Zn3ZrTi2N6 (P31m) by PBEsol → static dielectric constant ε0 100.8
SrAg2Se2 (P-3m1) by r2SCAN (remark: doubtful) → static dielectric constant ε0 14.1
sodium calcium lanthanum fluoride NaCaLaF₆ (P3), -1% (0001) biaxial strain by PBEsol → static dielectric constant ε0 9.9
lutetium gold telluride LuAuTe₂ (R-3m) by PBEsol (remark: doubtful) → static dielectric constant ε0 12.9
CaB₂SiO₆ (R-3), +2% (11-20) biaxial strain by r2SCAN → static dielectric constant ε0 9.0
scandium copper yttrium oxide ScCu₂YO₄ (P-3m1) by PBEsol → static dielectric constant ε0 13.8
MoMgSrBaO₆ (F-43m), under 20 GPa by PBEsol → static dielectric constant ε0 20.2
niobium nitride Nb₃N₅ (Cmcm) by PBEsol (remark: doubtful) → static dielectric constant ε0 61.6
lanthanum diselenide (Immm), +2.25% (010) biaxial strain by PBEsol (remark: doubtful) → static dielectric constant ε0 16.9
potassium metaborate (I-42d) by r2SCAN → static dielectric constant ε0 10.8
GaInCdSe₂Te₂ (C2), +2.4% [001] uniaxial strain, lateral dimensions fixed by r2SCAN → static dielectric constant ε0 10.8
zincblende aluminum nitride by PBEsol → static dielectric constant ε0 8.5 [experimental value: AlN (F-43m): static permittivity = 8.07 (film, from the ellipsometric dielectric function)]
Sc4Al3GaO12 (P-1) by r2SCAN → static dielectric constant ε0 19.5
Al₂ZnSiN₄ (I-42m), at the lattice parameters of ZnAl₂GeN₄ by r2SCAN → static dielectric constant ε0 9.1
intermetallic RbK₄AuBi₂ (R-3m) by PBEsol (remark: doubtful) → static dielectric constant ε0 16.6
magnesium cadmium zinc selenide MgCd₂ZnSe₄ (P-42m) by PBEsol (remark: doubtful) → static dielectric constant ε0 9.8
strontium cadmium iodide Sr₂CdI₆ (P-31m) by LDA → static dielectric constant ε0 7.2
K3BAs2 (C2/c) by r2SCAN+D3(BJ)-ATM → static dielectric constant ε0 8.3
rubidium yttrium indium sulfide RbY₂InS₄ (P-6m2), +2% biaxial strain in (11-20), no Poisson relaxation by PBEsol → static dielectric constant ε0 19.5
CdPb₂S₂Se (Cm) by PBEsol (remark: doubtful) → static dielectric constant ε0 46.8
rubidium sodium thorium oxide Rb₂Na₂ThO₄ (C2/m) by r2SCAN → static dielectric constant ε0 9.6
MoInO₄F (C2/m), under uniaxial strain of +3% in the [001] direction by r2SCAN → static dielectric constant ε0 5.9
K2CdSiS4 (C2) by PBEsol (remark: doubtful: it relaxed to a cell whose proportions differ from the given one's by over 8%) → static dielectric constant ε0 11.4
B₂PAs (I-42d), under uniaxial strain of -4.5% in the [110] direction by r2SCAN+D3(BJ) (remark: doubtful) → static dielectric constant ε0 9.3
LuBa₂AsO₆ (Fm-3m) by PBEsol → static dielectric constant ε0 20.0
lithium barium selenide Li₂BaSe₂ (P-3m1), at the lattice parameters of Li₂SrSe₂ by PBEsol → static dielectric constant ε0 9.4
AgLi₄NI₂ (Immm) by PBEsol → static dielectric constant ε0 9.0
Cu₂CaSiS₄ (I-42m), under uniaxial strain of +0.8% in the [100] direction by PBEsol → static dielectric constant ε0 10.8
cesium rubidium telluride CsRbTe (P4/nmm), +3% (001) biaxial strain by PBEsol+D3(BJ)-ATM → static dielectric constant ε0 6.0
calcium fluoride (Fm-3m), under uniaxial strain of -2% in the [110] direction by r2SCAN → static dielectric constant ε0 7.1 [experimental value: unstrained CaF2 (Fm-3m): static permittivity = 6.8 (at 100 kHz)]
α-silicon nitride, +4.5% biaxial strain in (11-20), no Poisson relaxation by PBEsol (remark: doubtful: the cell isn't fully relaxed) → static dielectric constant ε0 8.8 [experimental value: unstrained Si3N4 (α, P31c): static permittivity = 7.68 (CVD, at 35 GHz, density 3.15 g/cm3)]
Cs₂SbOF₅ (I4mm), at the lattice parameters of Cs₂BiOF₅ by r2SCAN → static dielectric constant ε0 6.2